Task: estimate the DFT (LDA) result for ordered ZnS0.625Se0.375 (space group P3m1) (+2% uniaxial strain parallel to [1-100]).
Answer: calculated lowest direct band-gap energy E_dir 1.164 eV

Q: What does rev-vdW-DF2 give for GaAlBN3 (space group Cm) (at 4 GPa)?
A: The calculated lowest direct band-gap energy E_dir is 2.272 eV.

Q: What does DFT (PBEsol) give for AuScF4 (space group Cmmm) (at 1 GPa)?
A: The calculated lowest direct band-gap energy E_dir is 0.902 eV.

Q: What does GW (G₀W₀@PBE) give for Ge1 O2 Zn1 (space group Cmc21)?
A: The calculated lowest direct band-gap energy E_dir is 2.952 eV.

Task: estimate the DFT (PBEsol) result for CaZnSi2O6 clinopyroxene.
Answer: calculated lowest direct band-gap energy E_dir 4.239 eV

Task: estimate the GLLB-SC result for B12 C2 Ge1 (space group Cm) (-1.2% uniaxial strain parallel to [001]).
Answer: calculated lowest direct band-gap energy E_dir 3.831 eV

When unstrained CdF2 (Fm-3m) is measured, the smallest direct gap is 8.4 eV.
Task: estimate the PBE0@PBE result for fluorite CdF2 (under biaxial strain of -2% in the (111) plane).
Answer: calculated lowest direct band-gap energy E_dir 6.278 eV

Q: What does GW (G₀W₀@PBE) give for cubic perovskite CsCaF3?
A: The calculated lowest direct band-gap energy E_dir is 10.45 eV.

Task: estimate the DFT (r2SCAN) result for C5 Si3 Ti2 (space group P3m1) (lattice fixed to that of Hf2Si3C5).
Answer: calculated lowest direct band-gap energy E_dir 1.538 eV

Q: What does optB88-vdW give for HfSnSe4 (space group P-3m1)?
A: The calculated lowest direct band-gap energy E_dir is 0.975 eV.

Task: estimate the GW (G₀W₀@PBE) result for Mo2 S1 Se2 Te1 (space group P3m1) (under biaxial strain of +0.75% in the (0001) plane) (remark: doubtful).
Answer: calculated lowest direct band-gap energy E_dir 1.973 eV

Task: estimate the HSE06@PBE result for In5Ga3Te8 (space group C2) (+0.8% biaxial strain in the (100) plane).
Answer: calculated lowest direct band-gap energy E_dir 0.846 eV

Q: What does hybrid DFT (HSE06) give for In3AlN4 (space group Pm)?
A: The calculated lowest direct band-gap energy E_dir is 1.317 eV.

Task: estimate the B3LYP result for Br2 Cd1 Hg1 I2 (space group P-4m2) (-1% uniaxial strain parallel to [110]).
Answer: calculated lowest direct band-gap energy E_dir 2.452 eV

Q: What does DFT (PBE) give for Cd5 Hg1 Se8 Zn2 (space group P3m1) (-1% uniaxial strain parallel to [0001])?
A: The calculated lowest direct band-gap energy E_dir is 0.197 eV.

Task: estimate the hybrid DFT (HSE06) result for ordered Hg0.5Zn0.5Se (space group P3m1).
Answer: calculated lowest direct band-gap energy E_dir 0.827 eV

Q: What does PBE+U give for tetragonal PbTiO3 (space group P4mm) (remark: doubtful: it relaxed to a cell whose proportions differ from the given one's by over 8%)?
A: The calculated lowest direct band-gap energy E_dir is 2.889 eV.

Q: What does GW (G₀W₀@PBE) give for Hg1 K2 O2 (space group I4/mmm)?
A: The calculated lowest direct band-gap energy E_dir is 4.235 eV.

In the lab, GaN (P63mc) shows a band gap of 3.4 eV (wurtzite, optical).
Task: estimate the hybrid DFT (HSE06) result for wurtzite GaN (space group P63mc).
Answer: calculated lowest direct band-gap energy E_dir 2.979 eV

Task: estimate the HSE06+D3(BJ) result for Br1 Cl2 Na3 (space group P-6m2) (under biaxial strain of -1.5% in the (0001) plane).
Answer: calculated lowest direct band-gap energy E_dir 5.199 eV

Experiment gives unstrained PbO (P4/nmm) a smallest direct gap of 2.84 eV (300 K, optical absorption).
Task: estimate the hybrid DFT (HSE06) result for tetragonal PbO (under biaxial strain of -1% in the (001) plane).
Answer: calculated lowest direct band-gap energy E_dir 3.164 eV

As measured, MoSe1.5Te0.5 (alloy, P63/mmc) has an optical gap of 1.42 eV (1 layer, photoluminescence peak).
Q: What does GW (G₀W₀@PBE) give for ordered MoSe1.5Te0.5 (space group P3m1) (under biaxial strain of -2.25% in the (0001) plane)?
A: The calculated lowest direct band-gap energy E_dir is 1.480 eV.

Task: estimate the PBE0@PBE result for ordered Hf0.25Zr0.75O2 (space group P-4m2) (under biaxial strain of +1.5% in the (100) plane).
Answer: calculated lowest direct band-gap energy E_dir 6.828 eV

Q: What does DFT (PBEsol) give for half-Heusler ZrCoBi (uniaxial strain ∥ [110]: +1.5%, transverse dimensions constant)?
A: The calculated lowest direct band-gap energy E_dir is 1.682 eV.

As measured, MgO (Fm-3m) has a band gap of 7.7 eV (direct, optical).
Q: What does GW (G₀W₀@PBE) give for h-MgO?
A: The calculated lowest direct band-gap energy E_dir is 5.480 eV.

Q: What does revPBE give for As1 Ga6 P5 (space group P-4m2) (-0.5% uniaxial strain parallel to [100])?
A: The calculated lowest direct band-gap energy E_dir is 1.614 eV.

Task: estimate the DFT (PBE) result for a freestanding sheet of O4 S1 Sn1 (strained +0.5% along both in-plane axes).
Answer: calculated lowest direct band-gap energy E_dir 4.472 eV

Q: What does GW (G₀W₀@PBE) give for SnSiO4 (space group Cmmm)?
A: The calculated lowest direct band-gap energy E_dir is 4.138 eV.

Q: What does rVV10 give for AlB2N3 (space group Cmcm) (at 2 GPa)?
A: The calculated lowest direct band-gap energy E_dir is 2.718 eV.

Q: What does HSE06@PBE give for Hf1 O6 Pb2 Zr1 (space group P4/mmm)?
A: The calculated lowest direct band-gap energy E_dir is 3.515 eV.

Task: estimate the PBEsol+D3(BJ) result for Al2 Mg2 O5 (space group P-1).
Answer: calculated lowest direct band-gap energy E_dir 3.189 eV

Q: What does DFT (r2SCAN) give for Ba1 Ca1 Hf2 O6 (space group I-42m) (lattice fixed to that of SrCaHf2O6)?
A: The calculated lowest direct band-gap energy E_dir is 4.801 eV.